DFT results

[HSE06 hybrid DFT] V2MoCu (Fm-3m, #225): volume = 13.4 Å³/atom
[PET-OMat-S (machine-learned potential)] Sc2SiGeO7 (Cm, #8), biaxially strained by -1.5% in the (001) plane: volume = 12.2 Å³/atom
[DFT (PBEsol)] CaCo2SiGa (I4mm, #107): volume = 15.3 Å³/atom
[DFT (PBEsol)] Sn11C (P3m1, #156): volume = 31.6 Å³/atom
[DFT (PBEsol)] ordered CdS0.2Te0.8 (Imm2, #44): volume = 32.0 Å³/atom
[DFT (PBEsol)] ScB3N4 (P-43m): volume = 7.7 Å³/atom
[r2SCAN meta-GGA] PoGa2S4 (I4/m, #87), biaxially strained by +1.2% in the (001) plane: volume = 25.4 Å³/atom
[MEAM (force field)] V8Pd (I4/mmm, #139): volume = 14.0 Å³/atom
[DFT (PBEsol)] Y3LuB4 (Cm, #8): volume = 17.3 Å³/atom
[SevenNet-l3i5 (machine-learned potential)] Mn2GeTe4 (I-42m, #121) (remark: doubtful: it relaxed to a cell whose proportions differ from the given one's by over 8%): volume = 33.5 Å³/atom
[BLYP] B2 NiMn (Pm-3m), +4.5% uniaxial strain along [001]: volume = 13.0 Å³/atom [experiment: unstrained NiMn (Pm-3m): volume 13.23 Å³/atom (diffraction)]
[MACE-MPA-0 (machine-learned potential)] VCr (C2/c, #15): volume = 12.4 Å³/atom
[DFT (PBEsol)] KSeBiS (Cm, #8): volume = 30.7 Å³/atom
[r2SCAN meta-GGA] MgZn2Cd4O7 (Imm2, #44): volume = 14.2 Å³/atom
[r2SCAN+SOC] TaTi2Al4 (I4/mmm, #139): volume = 16.2 Å³/atom
[SevenNet-l3i5 (machine-learned potential)] PdAg3N (Pm-3m, #221): volume = 15.6 Å³/atom